DFT results

When wurtzite cadmium telluride in P63mc, No. 186 (+1% [1-100] uniaxial strain) is calculated with SevenNet-0 (machine-learned potential), the volume is 36.5 Å³ per atom. When unstrained CdTe (F-43m) is measured, the volume is 34.01 Å³/atom (diffraction).